In the lab, Pb0.5Sr0.5TiO3 (alloy) shows an optical gap of 3.55 eV (film). SrPbTi2O6 (P4/mmm) (+2.4% biaxial strain in the (001) plane) was studied in DFT (PBE), where its calculated E_gap equals 1.80 eV.
hexagonal MgMnRu3O8 (P63mc) was studied in PBE+U, where its volume equals 11.8 Å3/atom.
Within DFT (PBE), Si7Ge (P-43m) is found to have a bulk modulus of 85 GPa.
Within DFT (PBEsol), rhombohedral InAl4N5 (R3m) is found to have a crystal density of 4.258 g/cm³, an avg. NN distance rNN of 1.907 Å, a lattice constant a of 3.173 Å, a c of 39.28 Å and a mean bond length between the N site and its 4 nearest neighbours of 1.953 Å.
Within DFT (PBEsol), beta-Co (no spin) is found to have an electronic density of states near the Fermi level (within about 0.4 eV) of 2.163 states/eV per atom and a ΔE vs. the FM-initialized calculation of 129.4 meV per Co atom.
Within DFT (PBEsol), monoclinic Cd2Bi2O7 (C2/m) (remark: doubtful: it relaxed to a cell whose proportions differ from the given one's by over 8%) is found to have an electronic density of states near the Fermi level (within about 0.4 eV) of 0.116 states/eV per atom.
rhombohedral Te3MoO12 (R-3) (+0.5% biaxial strain in the (0001) plane) was studied in optB88-vdW, where its calculated E_gap equals 1.15 eV.
Experimentally, Ga2PAs (alloy, F-43m) has a band gap of 2.0 eV (300 K). Within WC+SOC, trigonal Ga2PAs (P3m1) is found to have a calculated E_gap of 0.56 eV.